Computed values

At the HSE level, CaGe3S4 (Pm) (+1.2% biaxial strain in the (010) plane) shows a calculated smallest direct gap of 1.141 eV.
According to optB88-vdW, ZrSe₂I₂ (No. 12) (-1% biaxial strain parallel to (001)) has a calculated smallest direct gap of 1.132 eV.
At the DD-RSH-CAM level, SnCaF₆ (No. 149) (at 8 GPa) shows a calculated smallest direct gap of 12.58 eV.
Experimentally, unstrained WS2 (3R, R3m) has a smallest direct gap of 2.06 eV (77 K, A exciton transition energy, exciton binding not added). At the HSE06+D3(BJ) level, 3R-tungsten disulfide (+1.2% [11̄00] uniaxial strain) shows a calculated smallest direct gap of 2.288 eV.
At the r²SCAN level, Cd4Zn3S5Te2 (R3m) (+0.5% biaxial strain in the (0001) plane) (remark: doubtful: the gap is so narrow that the bands may be crossed or inverted) shows a calculated smallest direct gap of 0.102 eV.
According to vdW-DF3-opt2, RbBiSTe (R3m) has a calculated smallest direct gap of 1.344 eV.
When unstrained MgO (magnesia, Fm-3m) is measured, the band gap is 7.8 eV. At the DD-r²SCANH level, MgO (magnesium oxide) (No. 136) (-1.5% [110] uniaxial strain) shows a calculated smallest direct gap of 7.033 eV.
According to DD-RSH-CAM, In₃PO₇ (No. 160) has a calculated smallest direct gap of 5.751 eV.
At the r²SCAN0 level, Ga₂ZnSTe₂Se (No. 1) (-0.8% biaxial strain parallel to (100)) shows a calculated smallest direct gap of 2.756 eV.
According to r²SCAN, AlGa₅P₆ (No. 157) has a calculated smallest direct gap of 1.885 eV.
According to r²SCAN, CsTaAs2 (I-42d) has a calculated smallest direct gap of 0.463 eV.
At the HSE level, SnPtScLi (No. 216) ((001) biaxial strain, ε∥ = +3%, ε⊥ = 0) shows a calculated smallest direct gap of 1.576 eV.
According to DD-r²SCANH, Tl₃Ca₃SeS₂Cl₃ (No. 8) (+2% strain along the [100] axis, no transverse cell relaxation) has a calculated smallest direct gap of 4.287 eV.
As measured, GaP (P63mc) has a band gap of 2.19 eV (nanostructure, film, 10 K, photoluminescence excitation). At the evGW0@PBEsol level, wurtzite gallium phosphide (at 2 GPa) shows a calculated smallest direct gap of 2.341 eV.
At the LMBJ level, Cd₃Mg₃Se₂Te₄ (No. 156) (+1% biaxial strain parallel to (0001)) shows a calculated smallest direct gap of 2.001 eV.
According to AM05, Zn₃Cd₃S₂Se₄ (No. 156) has a calculated smallest direct gap of 0.795 eV.
According to SOGGA11-X, PbLi₂GeTe₄ (No. 121) has a calculated smallest direct gap of 2.702 eV.
At the B1WC level, BaSb2B2O7 (R32) shows a calculated smallest direct gap of 4.075 eV.
According to LC-ωPBE, ZrSnSi₂O₇ (No. 5) has a calculated smallest direct gap of 9.091 eV.
As measured, MgAl2S4 (Pnma) has an optical gap of 4.33 eV (at 13 K, by optical absorption, on a single crystal). According to r²SCAN+rVV10, MgAl₂S₄ (magnesium thioaluminate) (No. 166) has a calculated smallest direct gap of 2.810 eV.
According to MN12-SX, ScTaO₄ (scandium tantalate) (No. 109) has a calculated smallest direct gap of 5.321 eV.
At the AK13 level, GaAl2P2As (P3m1) (+1% uniaxial strain along [11-20]) shows a calculated smallest direct gap of 2.437 eV.
At the MN15 level, ZnAg₂GeS₃Te (No. 8) shows a calculated smallest direct gap of 2.769 eV.
At the HSE level, InPO₂S₂ (No. 1) shows a calculated smallest direct gap of 4.135 eV.